Formula; Space group; Functional; Remark; Formation energy [eV per atom]; lab value
NaAg2Br2I; P3m1, No. 156; SevenNet-0 (machine-learned potential); -; -0.8; -
2H-TaS2; -; vdW-DF-cx; doubtful: it includes the strain energy of another functional's geometry; -1.2; formation enthalpy -354 kJ/mol (powder, Kubaschewski's thermochemical tables)
Ni2NBr; P-6m2; PBE; -; 0.5; -
MnFeB2; Pmc21; MACE-MPA-0 (machine-learned potential); -; -0.5; -
WHfS4; P3m1, No. 156; rev-vdW-DF2; -; -1.1; -
Ti2Ta2NbIr5; P4/mmm; PBE; doubtful: it includes the strain energy of another functional's geometry; -0.7; -
In3Ag5O4; P2, No. 3; vdW-DF-cx; doubtful: it includes the strain energy of another functional's geometry; -0.3; -
ordered Si0.5Ge0.5F4; C2/m, No. 12; PBE+D3(BJ); -; -2.6; -